Calculated properties

InSr2NaI2Br4 (P1); MACE-MPA-0 (machine-learned potential); average volume per atom 41 A^3/atom
PtCs2SSe (Imm2); PET-OMat-S+D3(BJ) (machine-learned potential); average volume per atom 30 A^3/atom
CrB-type NbB, under biaxial strain of -0.8% in the (001) plane; OFR2; average volume per atom 11 A^3/atom [expt.: unstrained NbB (Cmcm): volume 11.39 Å³/atom (diffraction)]
Rb2PdF3Br (Amm2); r2SCAN0; average volume per atom 22 A^3/atom
TlYGeBr6 (P312); DFT-HSE06; average volume per atom 37 A^3/atom
RuTi2Si2 (Immm), under biaxial strain of -0.8% in the (001) plane; DFT-PBEsol; average volume per atom 14 A^3/atom
ordered Sn0.5Ge0.25Si0.25 (P-4m2), 2 GPa; MACE-MPA-0 (machine-learned potential); average volume per atom 27 A^3/atom
SnInRh (Ima2); optB88-vdW; average volume per atom 21 A^3/atom
Hg3BeMg2Te6 (P3m1); PET-OMat-S (machine-learned potential); average volume per atom 34 A^3/atom
Nb11Os (Immm); GFN1-xTB (tight binding); average volume per atom 18 A^3/atom
ZnCuRu2 (P4mm); PET-MAD-S 1.6 (machine-learned potential); average volume per atom 13 A^3/atom
In2Ga2Se3Te (Cm); rVV10; average volume per atom 30 A^3/atom
Rh2Y2Mg (Immm); DFT-HSE06; average volume per atom 21 A^3/atom
Cd8Al (I4/mmm); DFT-PBEsol; average volume per atom 21 A^3/atom
RuNaF6 (R-3), under biaxial strain of -1% in the (0001) plane; MS1; average volume per atom 15 A^3/atom
AuLu2O2 (I4/mmm); DFT-r2SCAN; average volume per atom 17 A^3/atom